{"compound": "EuNiGe3", "space_group": "I4mm", "method": "BEEF-vdW", "net magnetic moment μ [μB per atom]": 1.35, "experiment": "saturation moment per atom = 1.4 μB (BaNiSn3-type tetragonal, single crystal, in a saturating field, 1.8 K, single-crystal magnetisation)"}
{"compound": "Sr₂ReRhO₆", "space_group": "R3̄", "method": "DFT (PBEsol)", "net magnetic moment μ [μB per atom]": 0.07}
{"compound": "manganese(II) molybdate", "space_group": "P4/nbm", "system": "with the lattice vectors of CaMoO₄", "method": "r2SCAN meta-GGA", "net magnetic moment μ [μB per atom]": 0.83}
{"compound": "V₂Nb₂Ge₃", "space_group": "R3̄m", "system": "with the lattice vectors of Ti₂Nb₂Ge₃", "method": "DFT (PBEsol)", "net magnetic moment μ [μB per atom]": 0.25}
{"compound": "Mn₄Pt₅", "space_group": "I4/mmm", "method": "r2SCAN meta-GGA", "remark": "not the ground state", "net magnetic moment μ [μB per atom]": 1.99}
{"compound": "pyrochlore Y₂V₂O₇", "system": "biaxially strained by +1.5% in the (111) plane", "method": "DFT (PBEsol)", "net magnetic moment μ [μB per atom]": 0.18}
{"compound": "MnPdNi₄", "space_group": "F4̄3m", "system": "moments aligned ↑↑↓↓", "method": "HSE06 hybrid DFT", "net magnetic moment μ [μB per atom]": 0.00}
{"compound": "RaSrCaFeO6", "space_group": "F-43m", "method": "OFR2", "net magnetic moment μ [μB per atom]": 0.40}
{"compound": "copper(II) hexafluorozirconate", "space_group": "I4/m", "method": "rev-vdW-DF2", "net magnetic moment μ [μB per atom]": 0.12}
{"compound": "MgNi₂O₃", "space_group": "C2/m", "method": "GAM", "net magnetic moment μ [μB per atom]": 0.67}
{"compound": "Rb2MgMnF6", "space_group": "P4/mmm", "method": "DFT (PBEsol)", "remark": "not the ground state", "net magnetic moment μ [μB per atom]": 0.50}
{"compound": "MnAl", "space_group": "Pm-3m", "system": "+1.5% uniaxial strain along [111]", "method": "WC", "net magnetic moment μ [μB per atom]": 0.94}
{"compound": "TaCo₄Cu", "space_group": "F4̄3m", "system": "biaxially strained by +4.5% in the (001) plane", "method": "DFT (PBEsol)", "net magnetic moment μ [μB per atom]": 0.52}
{"compound": "Na2LiVH6", "space_group": "Fm-3m", "method": "r2SCAN+SOC", "net magnetic moment μ [μB per atom]": 0.20}
{"compound": "BaCuF6", "space_group": "R-3m", "method": "DFT (PBEsol)", "remark": "doubtful", "net magnetic moment μ [μB per atom]": 0.12}
{"compound": "CrPt5", "space_group": "Cmmm", "method": "DFT (PBEsol)", "net magnetic moment μ [μB per atom]": 0.41}
{"compound": "SmMn2Sn2", "space_group": "I4/mmm", "method": "PBEsol+SOC", "net magnetic moment μ [μB per atom]": 1.15}
{"compound": "CuFeBi", "space_group": "P4/nmm", "system": "+1.6% uniaxial deformation along [001], cell otherwise fixed", "method": "HISS", "net magnetic moment μ [μB per atom]": 0.91}
{"compound": "Fe₆PtPdNi₂", "space_group": "P4mm", "system": "biaxially strained by -4.5% in the (001) plane", "method": "DFT (PBEsol)", "net magnetic moment μ [μB per atom]": 1.75}
{"compound": "RbIrSbO6", "space_group": "P312", "method": "r2SCAN meta-GGA", "net magnetic moment μ [μB per atom]": 0.33}
{"compound": "IrTl₂PO₈", "space_group": "Cmmm", "method": "DFT-LDA", "remark": "doubtful: the smearing may have much effect on the result", "net magnetic moment μ [μB per atom]": 0.05}
{"compound": "TaFeIrNi", "space_group": "Pmmm", "method": "HSE03", "net magnetic moment μ [μB per atom]": 0.49}
{"compound": "NiSbO2", "space_group": "C2221", "system": "spins alternating (001) planes", "method": "DFT (PBEsol)", "net magnetic moment μ [μB per atom]": 0.00}
{"compound": "manganese(II) selenide", "space_group": "P6₃/mmc", "system": "FM configuration", "method": "PBEsol+SOC", "net magnetic moment μ [μB per atom]": 1.91}